Computed values

DFT-PBE run on monoclinic SnSi2C3 [#8] finished: B0 = 175 GPa
DFT-HSE06 run on ordered ZrS1.5Se0.5, atomically thin sheet finished: IP = 6.59 eV
vdW-DF run on AlB2-type calcium disilicide [#191] finished: atomic volume = 21.6 Å³ per atom [measured: CaSi2 (P-3m1): volume 22.25 Å³/atom (diffraction)]
DFT-PBEsol run on tetragonal AuIn2Sn2 [#139] finished: atomic volume = 24.0 Å³ per atom
DFT-PBEsol run on trigonal Co2Cu [#164] finished: atomic volume = 10.7 Å³ per atom
PBE+D3(BJ) run on trigonal In3GaTe2Se2 [#156], uniaxial strain ε = -0.5% along [1-100] finished: average strain perpendicular to the loading direction = 0.123 %
PBE+D3(BJ) run on SrC2N2Se2 [C2/c], -3.6% uniaxial strain along [001], other dimensions held (remark: doubtful) finished: conduction-band effective mass = 1.63 mₑ
PBE+SOC run on orthorhombic TaMo [#65] finished: atomic volume = 16.9 Å³ per atom
DFT-PBEsol run on monoclinic InAuAlAs3 [#8] finished: formation enthalpy = -0.04 eV per atom
DFT (LDA) run on orthorhombic TiMoAl4 [#38] finished: density of electronic states g(E) within roughly 0.2 eV on either side of the Fermi level = 0.486 states/eV per atom
DFT-PBEsol run on β-strontium disilicide [#141], biaxially strained by +0.75% in the (001) plane finished: lattice parameter a = 4.431 angstrom, c-axis lattice parameter = 13.72 angstrom, density ρ = 3.545 g cm⁻³, mean nearest-neighbour (NN) spacing = 2.607 angstrom, shortest Si nearest-neighbour distance = 2.325 angstrom, largest Si–ligand distance in the first coordination shell = 2.476 angstrom [measured: SrSi2 (α-ThSi2 type, I41/amd): density 3.51 g/cm³ (high-pressure high-temperature synthesised form, X-ray diffraction); unstrained SrSi2 (α-ThSi2 type, I41/amd): a = 4.438, c = 13.83 Å]
DFT (LDA) run on orthorhombic CaCeCuO4 [#39] finished: lattice parameter a = 5.463 angstrom, unit cell dimension b = 5.090 angstrom, c-axis lattice parameter = 12.01 angstrom, density ρ = 6.121 g cm⁻³, mean nearest-neighbour (NN) spacing = 2.031 angstrom, shortest Ca nearest-neighbour distance = 2.206 angstrom
SevenNet-l3i5 (machine-learned potential) run on Al2Cu [I4/mmm], at 3 GPa finished: atomic volume = 14.1 Å³ per atom [measured: Al2Cu (I4/mcm) at ambient pressure: volume 14.96 Å³/atom (diffraction)]
DFT-PBE run on tetragonal PbFeO2 [#123] finished: total magnetic moment per atom = 0.80 μB/atom
DFT-r2SCAN run on orthorhombic Sr4HfCr3O12 [#65] finished: maximum site-projected spin moment = 2.000 μB
MACE-MPA-0 (machine-learned potential) run on orthorhombic FeCoB2 [#31], biaxially strained by +0.75% in the (010) plane finished: total energy per atom referenced to zero strain = 1.251 meV/atom, ⟨σ∥⟩ (tension positive) = 3.418 GPa
SCAN run on orthorhombic yttrium orthoaluminate [#62] (remark: doubtful: it includes the strain energy of another functional's geometry) finished: formation enthalpy = -3.75 eV per atom [measured: formation enthalpy -1813.4 kJ/mol (perovskite, 298 K)]
DFT-PBE run on hexagonal PtAu [#187], (0001) in-plane biaxial strain of +2.25%, no out-of-plane cell relaxation finished: mean magnitude of the group velocity on the Fermi surface = 6.669 10⁵ m/s
DFT-PBEsol run on cubic barium iron tantalate [#225] finished: formation enthalpy = -2.68 eV per atom
DFT-PBEsol run on V [Im-3m] finished: density ρ = 6.481 g cm⁻³, mean nearest-neighbour (NN) spacing = 2.569 angstrom, lattice parameter a = 2.966 angstrom, mean V-site bond distance (CN = 8) = 2.569 angstrom [measured: density 5.96 g/cm³ (cubic), a = 3.032 Å (diffraction)]
HSE06@PBE run on YGaAl4N6 [Cm], +4.5% biaxial strain in the (100) plane, other dimensions held finished: computed bandgap = 3.32 eV
HSE06@PBE run on rhombohedral lithium indium oxide [#166] finished: computed bandgap = 3.66 eV [measured: LiInO2 (tetragonal, I41/amd): band gap 4.0 eV (powder, UV-vis diffuse reflectance)]
DFT (LDA) run on trigonal CdZn2Te3 [#156] finished: B0 = 51 GPa
GFN1-xTB (tight binding) run on monoclinic ordered In0.5Ga1.5O3 [#8], uniaxial strain ε = -2% along [100] finished: atomic volume = 11.8 Å³ per atom